How well do first-principles methods describe HoIr2 (Fd-3m)?

Volume
- lab: 17.51 Å³/atom (diffraction)
- lab: 17.60 Å³/atom (diffraction)
- calculated, GGA-PBEsol: 17.35 Å³/atom
- calculated, HSE06: 17.5 Å³/atom
- calculated, RPBE: 18.31 Å³/atom
- calculated, r2SCANh: 17.5 Å³/atom
- calculated, HSEsol: 17.12 Å³/atom
- calculated, vdW-DF2: 19.42 Å³/atom
- calculated, PBE0: 17.52 Å³/atom
- calculated, vdW-DF3-opt2: 17.64 Å³/atom
- calculated, PET-OMat (a learned potential that was trained on PBE), at its own relaxed structure and not DFT's: 18 Å³/atom
- calculated, r²SCAN: 17.63 Å³/atom
- calculated, GGA-PBE: 17.99 Å³/atom
- calculated, BEEF-vdW: 18.13 Å³/atom
- calculated, B3LYP: 18.25 Å³/atom
- calculated, LDA: 16.98 Å³/atom

Lattice constant a
- lab: 7.503 Å (diffraction)
- lab: 7.49 Å (C15 Cu2Mg type)
- calculated, r2SCAN+D4: 7.487 Å
- calculated, HSE06: 7.489 Å
- calculated, MS2: 7.457 Å
- calculated, GGA-PBE: 7.558 Å
- calculated, r2SCAN+rVV10: 7.481 Å
- calculated, AM05: 7.454 Å
- calculated, r2SCANh: 7.489 Å
- calculated, LDA: 7.415 Å
- calculated, optB86b-vdW: 7.511 Å
- calculated, HSE06+D3: 7.399 Å
- calculated, revTPSS: 7.471 Å
- calculated, GGA-PBEsol: 7.467 Å
- calculated, PBE0: 7.492 Å
- calculated, r²SCAN: 7.507 Å